{"compound": "Sc4SiGe3", "space_group": "Cm, monoclinic", "method": "BEEF-vdW", "computed energy band gap [eV]": 0.00}
{"compound": "ZrSeS", "space_group": "P-4m2, tetragonal", "system": "-0.5% uniaxial strain along [100]", "method": "DFT-HSE06", "computed energy band gap [eV]": 0.74, "measured": "unstrained ZrSeS (alloy, P-3m1): band gap 1.32 eV (optical absorption)"}